At the HSE level, the (0001) surface of Na3As-type sodium antimonide (d_slab = 4.7 Å) shows a computed smallest valence-to-conduction band gap at the same k-point of 1.110 eV. Measurements on bulk Na3Sb (α, P63/mmc) find a band gap of 1.1 eV. At the GGA-PBEsol level, the (100) surface of Mg3H2Cl4 (space group I4/mmm) (10.9 Å film) shows an E_surf of 0.19 J/m2. At the GGA-PBEsol level, Na3AsSe3 (space group P213) shows a lattice parameter a of 8.813 Å. Experimentally, it has a = 8.925 Å (single crystal, single-crystal X-ray diffraction). According to PBE+D3(BJ), a neutral Te-on-Ga antisite (site 4 of 4) in Ga4TeSeS2 (space group P3m1) (32-atom cell, from the pure elements) has a formation energy E_f of 3.08 eV. According to GGA-PBE, ordered Ge0.25Si0.75 (space group P3m1) has a cell volume per atom of 21.2 Å³/atom. According to PET-MAD-S 1.6 (machine-learned potential), the (110) surface of ordered Sc0.5In0.5N (space group P4/mmm) (d_slab = 11.4 Å) has an E_surf of 1.13 J/m2. At the GGA-PBEsol level, a neutral Ge vacancy (site 2 of 2) in 4H-germanium (relative to the pure elements, supercell of 72 atoms) (remark: doubtful) shows a formation energy E_f of 1.89 eV. At the GGA-PBE level, the (110) surface of cubic boron nitride (d_slab = 5.1 Å) shows an E_vac − E_VBM of 6.48 eV. According to GGA-PBEsol, the (11-20) surface of La2AgCuSi2 (space group P-6m2) (d_slab = 6.4 Å) has a mean distance to the closest neighbouring atom of 2.609 Å, a film thickness (nucleus to nucleus) of 4.602 Å and a shortest nearest-neighbor distance of 2.327 Å. At the GGA-PBE level, the (100) surface of CaPbB4C4 (space group I422) (d_slab = 5.4 Å) shows an E_vac − E_VBM of 4.61 eV. At the MACE-MPA-0+D3(BJ) (machine-learned potential) level, ordered Ba0.5Sr0.5MnO3 (space group P-6m2) (remark: not the ground state) shows a cell volume per atom of 13.5 Å³/atom. According to GGA-PBEsol, NaAsF6 (space group R-3) has a lattice parameter a of 5.381 Å and a length of lattice vector c of 14.25 Å. In the lab, it shows a = 5.336, c = 13.979 Å (powder XRD).